[DFT-PBEsol] Sn5Si3 in P-43m: bulk modulus = 55 GPa
[DFT-PBEsol] rutile HfO2 in P42/mnm: V/N = 12.4 A^3/atom [lab value: HfO2 (P21/c): volume 11.53 Å³/atom (diffraction)]
[r2SCAN+rVV10] trigonal ordered In0.75Ga0.25Se0.5S0.5 in P3m1, No. 156, (0001) plane strained biaxially by -1%: V/N = 26.4 A^3/atom
[TPSS] Ta in Im-3m, +3% biaxial strain in the (110) plane (remark: doubtful): elastic strain energy = 27.35 meV per atom
[DFT (r2SCAN)] rhombohedral ZnY in R-3m, No. 166: V/N = 25.1 A^3/atom [lab value: ZnY (Pm-3m): volume 22.90 Å³/atom (diffraction)]
[DFT (r2SCAN)] body-centered cubic W: average DOS within approximately ±0.2 eV of the Fermi level = 0.428 states/eV per atom, mean Fermi velocity ⟨v_F⟩ = 8.501 10⁵ m/s
[DFT-PBE] orthorhombic TiWO4 in Cmmm, No. 65, uniaxial ε_[100] = +4.5%, ε_⊥ = 0: average DOS within approximately ±0.2 eV of the Fermi level = 0.676 states/eV per atom, elastic strain energy = 35.03 meV per atom, uniaxial stress σ (positive in tension) = 21.74 GPa
[PET-OMAD-S+D3(BJ) (machine-learned potential)] hexagonal AlTi4N3 in P63/mmc, No. 194: V/N = 10.7 A^3/atom [lab value: volume 11.33 Å³/atom (diffraction)]
[Stillinger-Weber (force field)] trigonal ordered CdS0.75Te0.25 in P3m1, No. 156 (remark: without LO-TO splitting): top zone-centre optical mode = 368 cm^-1
[DFT-PBE] FeRhAsBi in P3m1 (remark: not the ground state): V/N = 18.4 A^3/atom
[DFT-PBE] triclinic ordered In0.25Ga0.25Al0.5Sb in P1, No. 1, P1 ordering, 58% unlike pairs: energy relative to the Cm ordering with 46% unlike pairs = -0.931 meV per atom
[DFT-PBE] La2MoSbTe2 in P-4m2: V/N = 29.4 A^3/atom
[PBE+D3(BJ)] CuCl2 in P21/c: E_form = -0.51 eV atom⁻¹ [lab value: CuCl2 (C2/m): formation enthalpy -220.1 kJ/mol (298 K)]
[DFT-PBEsol] rutile-type IrO2, ε_[110] = -1%, uniaxial (remark: without LO-TO splitting): top zone-centre optical mode = 774 cm^-1 [lab value: unstrained IrO2 (rutile, P42/mnm): highest zone-centre phonon 752 cm⁻¹ (Raman scattering)]
[SevenNet-l3i5 (machine-learned potential)] monoclinic Al3Ga2InP6 in Cm, No. 8 (remark: without LO-TO splitting): top zone-centre optical mode = 408 cm^-1
[PET-OMat-S (machine-learned potential)] orthorhombic Zn2CuNi in Pmmm, No. 47: Voigt–Reuss–Hill shear modulus = 41.10 GPa, VRH-averaged elastic modulus E = 111.5 GPa, isotropic Poisson ratio (VRH) = 0.356, polycrystalline P-wave velocity = 4.670 km s⁻¹, v_t (polycrystal) = 2.209 km s⁻¹, Θ_D (elastic) = 319.1 K